Ni₆GeTe₂(100) surface (I4mm), thickness t = 7.4 Å | HSEsol | calculated bandgap: 0.00 eV
Cs₂Rb₂TeSe (Imma) | GW (G0W0 from HSE06) | calculated bandgap: 3.34 eV
Mg₄In₂AsPN₈ (Pm) | HSE06 | calculated bandgap: 3.06 eV
Mg2Ir3Sb, (10-10) film, about 8 Å thick (on the ordered crystal's own axes) | HSE06 | calculated bandgap: 0.00 eV
Au₂GaSn₂ (Cmc2₁) | LDA | calculated bandgap: 0.00 eV
NbRu5Si4 (P4/mmm), (101) surface, 8.6 Å film | HSE06 | calculated bandgap: 0.00 eV
Ti4SnBiN2 (P-6m2) | r²SCAN | calculated bandgap: 0.00 eV
Sc6BiO12 (R-3) | HSEsol | calculated bandgap: 0.00 eV
Hf₂WTiO₈(100) surface (Cmm2), thickness t = 10.0 Å | HISS (remark: doubtful) | calculated bandgap: 1.99 eV
MgCdTe₂ (R3m) | HSE12 | calculated bandgap: 2.36 eV
DyCo2Si2 (I4/mmm), (100) surface, 3.8 Å film | r²SCAN (remark: doubtful: the cell isn't fully relaxed) | calculated bandgap: 0.00 eV
TaCuPt₆ (P4/mmm) | BEEF-vdW | calculated bandgap: 0.00 eV
CaZn₃Ga(100) surface (I4mm), thickness t = 4.2 Å | HSE06 | calculated bandgap: 0.00 eV
AgHS (Aem2) | r²SCAN+D3(BJ) | calculated bandgap: 2.19 eV
ScZrRuIn (P4mm), (110) surface, 4.5 Å film | LDA | calculated bandgap: 0.00 eV
Zn3AsPO8 (P1) | HSE06 | calculated bandgap: 4.49 eV
La₃Zn₂Sn₂ (Immm) | HSE06 | calculated bandgap: 0.00 eV
Sr₄S₃(10-11) surface (R-3m), thickness t = 7.3 Å | HSE06 | calculated bandgap: 0.00 eV
IrRh₂CoAl₄(10-10) surface (R-3m), thickness t = 3.6 Å | r²SCAN | calculated bandgap: 0.00 eV
anatase titanium dioxide | HSE06 | calculated bandgap: 3.61 eV; vs experiment: band gap 3.2 eV (anatase)
YbIn3, (111) film, about 8 Å thick | MS-B86bl (remark: 4f levels left out) | calculated bandgap: 0.00 eV
Sc₆Zr₂Ag(10-10) surface (P-62m), thickness t = 14.6 Å | r²SCAN | calculated bandgap: 0.00 eV
Mg₂ScCu(100) surface (I4/mmm), thickness t = 6.7 Å | HSE06 | calculated bandgap: 0.00 eV
Mg₂SeI₂ (P-3m1) | LDA | calculated bandgap: 2.29 eV
BaCaSn (Pnma) | LAK | calculated bandgap: 0.46 eV
Y₆Al₂C(111) surface (Fm-3m), thickness t = 22.1 Å | HISS | calculated bandgap: 0.00 eV
W2Ga2Al7, (010) film, about 12 Å thick (on the ordered crystal's own axes) | HSE06 | calculated bandgap: 0.00 eV
KIO₂F₂ (potassium difluoroiodate) (Pca2₁), (100) slab, thickness t = 12.4 Å | mBEEF | calculated bandgap: 4.76 eV
Ta₄Pt₂CoNiCu₄Al₄ (I-42m) | HSEsol | calculated bandgap: 0.00 eV
Hf₂CoAu(010) surface (P2₁/m), thickness t = 8.3 Å | HSEsol | calculated bandgap: 0.00 eV
LaAu₄(001) surface (I4/mmm), thickness t = 7.2 Å | TM | calculated bandgap: 0.00 eV
Au₂SiTe₄(101) surface (I-42m), thickness t = 15.6 Å | vdW-DF3-opt2 | calculated bandgap: 0.00 eV